Simulation summary

DFT (PBE) predicts that W3Re (space group P2/m) (+1% biaxial strain in the (001) plane) has a D(E) averaged from about 0.2 eV below to about 0.2 eV above EF of 0.733 states/eV per atom, a mean Fermi velocity ⟨vF⟩ of 5.880 10⁵ m/s, an E_strained − E_unstrained of 5.130 meV/atom and a mean biaxial stress (tension positive) of 5.171 GPa.
As measured, HgSe (F-43m) has a volume of 28.07 Å³/atom (diffraction). MACE-MPA-0 (machine-learned potential) predicts that cinnabar-type HgSe (space group P3121) has an atomic volume of 29.2 Å³/atom.
DFT (r2SCAN) predicts that LaScBr4Cl2 (space group Pm, No. 6) (-1.5% uniaxial strain along [001]) (remark: doubtful: the cell may not be fully relaxed) has an electron effective mass of 2.25 m0.
MACE-MPA-0 (machine-learned potential) predicts that TiGe (space group Fm-3m) has an atomic volume of 17.0 Å³/atom.